First-principles data

MACE-MPA-0 (machine-learned potential) gives Ga3Pd4Ge (No. 146) a V/N of 15.3 A^3/atom.
HSE06+D3 gives As3SbSe2Te4 (No. 8) (remark: doubtful: the cell's symmetry or starting geometry may have kept it from a lower structure) a V/N of 27.0 A^3/atom.
r2SCAN+D4 gives Zn2CdSeTe2 (No. 119) a V/N of 28.2 A^3/atom.
r²SCAN predicts that CdZn3Zr8O2 (No. 1) has a V/N of 18.0 A^3/atom.
PBEsol gives In2Rh4LaCa (No. 187) a V/N of 19.7 A^3/atom.
PBEsol gives CrTiN (No. 129) a V/N of 10.1 A^3/atom.
PBEsol predicts that SnPbS2 (No. 164) has a V/N of 24.6 A^3/atom.
PET-OMat-S (machine-learned potential) gives GaNiZr4 (No. 124) a V/N of 19.4 A^3/atom.
r²SCAN predicts that Al2Au6Pd3Ni5 (No. 5) has a V/N of 14.3 A^3/atom.
r²SCAN predicts that Sr2AlIn (Cm) has a V/N of 39.3 A^3/atom.
MACE-MPA-0 (machine-learned potential) predicts that GaMn2Ge (No. 107) has a V/N of 13.7 A^3/atom.
r²SCAN gives W2Zr (No. 194) a V/N of 18.5 A^3/atom. When W2Zr (Fd-3m) is measured, the volume is 18.36 Å³/atom (diffraction).
revTPSS gives ZnK4AsP (No. 160) a V/N of 35.3 A^3/atom.
PBEsol gives AgCd2TlS4 (I-42m) a V/N of 24.8 A^3/atom.
PET-OMat-S (machine-learned potential) predicts that LiMnIrO6 (P312) has a V/N of 11.2 A^3/atom.
MACE-MPA-0+D3(BJ) (machine-learned potential) predicts that AgPdO2 (No. 10) has a V/N of 13.3 A^3/atom.
rVV10 gives Co3CrTe4Br4 (No. 1) a V/N of 24.5 A^3/atom.
PET-OMAD-S (machine-learned potential) gives Sr2LiPd4Sb3 (P-4m2) a V/N of 21.9 A^3/atom.
PBEsol predicts that copper(I) tetrabromoaluminate (CuAlBr4) (No. 5) has a V/N of 28.6 A^3/atom. As measured, CuAlBr4 (P-42c) has a volume of 29.04 Å³/atom (293 K, diffraction).
PBEsol gives BiGaNi2Hf2 (No. 122) a V/N of 17.9 A^3/atom.
PET-MAD-S 1.6 (machine-learned potential) gives V3C2 (No. 127) a V/N of 9.1 A^3/atom.
r²SCAN predicts that rubidium tetrathioarsenate (Rb3AsS4) (No. 217) has a V/N of 31.9 A^3/atom.
BEEF-vdW gives Ir2Rh3Pt2 (C2/m) a V/N of 14.8 A^3/atom.
r²SCAN predicts that zinc orthostannate (Zn2SnO4) (No. 65) has a V/N of 11.8 A^3/atom.